Within PBEsol, rock-salt MgS in Fm-3m (at 5 GPa) is found to have a theoretical minimum vertical band gap of 4.171 eV.
α-LiFeO2-type InLiO2 ((001) plane strained biaxially by -1%) was studied in HSE06@PBE, where its theoretical minimum vertical band gap equals 4.073 eV.
Within PBEsol, powellite (CaMoO4) is found to have a bulk modulus B of 82 GPa. Measurements on it find a bulk modulus of 81 GPa (powellite, single crystal, 298 K, adiabatic).
rock-salt CZr (at 12 GPa) was studied in PBEsol, where its a-axis lattice constant equals 4.600 Å, its theoretical density equals 7.044 g/cm³, its nearest-neighbor distance averaged over all atoms equals 2.300 Å, its distance from carbon to the closest atom in its first coordination shell equals 2.300 Å, its longest C–neighbour distance in the first coordination sphere equals 2.300 Å and its volumetric strain equals -4.530 %. Measurements on CZr (NaCl type, Fm-3m) at ambient pressure find a = 4.689 Å. Measurements on CZr (cubic face-centered, Fm-3m) at ambient pressure find a density of 6.6 g/cm³.
Within PBEsol, rock-salt BrLi is found to have a theoretical band gap of 4.98 eV. As measured, it has a band gap of 7.9 eV.
alpha-Sn in Fd-3m (+1% biaxial strain in the (001) plane, other dimensions held) was studied in PET-OMAD-S (machine-learned potential), where its E_strained − E_unstrained equals 2.017 meV atom⁻¹ and its mean biaxial stress (tension positive) equals 0.876 GPa.
rock-salt CaS (at 2 GPa) was studied in LDA, where its hole eff. mass (directional harmonic avg.) equals 0.437 mₑ.
B1 SY was studied in PBEsol, where its theoretical density equals 4.939 g/cm³, its nearest-neighbor distance averaged over all atoms equals 2.729 Å, its a-axis lattice constant equals 5.459 Å and its mean bond length between the Y site and its 6 nearest neighbours equals 2.729 Å. Experimentally, it has a density of 4.92 g/cm³ (cubic) and a = 5.489 Å (powder X-ray diffraction).
Within PET-OMAD-S (machine-learned potential), Hf2ZrC2N in I4mm is found to have a polycrystalline shear modulus in the Voigt-Reuss-Hill approximation of 163.7 GPa, a VRH Young's modulus of 398.2 GPa, a second-order elastic constant C11 of 444.6 GPa, a second-order elastic constant C12 of 171.4 GPa, a second-order elastic constant C13 of 86.75 GPa and a second-order elastic constant C33 of 528.5 GPa.
Mo2CoNi in Pmmm was studied in SevenNet-0 (machine-learned potential), where its formation energy equals -0.02 eV per atom.
tetragonal BaO2 in #139 ((001) plane strained biaxially by +1.2%) was studied in r²SCAN, where its V/N equals 16.9 Å³ per atom. In the lab, unstrained BaO2 (I4/mmm) shows a volume of 16.52 Å³/atom (diffraction).
Within LAK, CuAu-ordered In0.5Ga0.5P ((001) plane strained biaxially by +3%) is found to have an E_strained − E_unstrained of 12.85 meV atom⁻¹ and a mean biaxial stress (tension positive) of 2.965 GPa.
trigonal BeZnS2 (beryllium zinc sulfide) in #156 (+3% [0001] uniaxial strain) was studied in r²SCAN, where its hole eff. mass (directional harmonic avg.) equals 0.557 mₑ.
Within PBEsol, orthorhombic FeAs2 (iron arsenide) in #58 (+1.5% [100] uniaxial strain) is found to have a softest optical mode frequency at q = 0 (negative if unstable) of 125.2 cm-1, an average lattice thermal conductivity at 300 K of 34.60 W/mK and a directionally averaged lattice thermal conductivity at 300 K without isotope scattering of 34.80 W/mK.
Within PBEsol, NaCl-type BrNa is found to have a V/N of 26.1 Å³ per atom. Experimentally, BrNa (Fm-3m) has a volume of 26.65 Å³/atom (305 K, diffraction).
RhPtAgAl3 in P4mm was studied in PET-OMat-S (machine-learned potential), where its polycrystalline shear modulus in the Voigt-Reuss-Hill approximation equals 34.22 GPa, its VRH Young's modulus equals 94.84 GPa, its second-order elastic constant C11 equals 160.6 GPa, its second-order elastic constant C12 equals 146.8 GPa, its second-order elastic constant C13 equals 118.9 GPa and its second-order elastic constant C33 equals 158.4 GPa.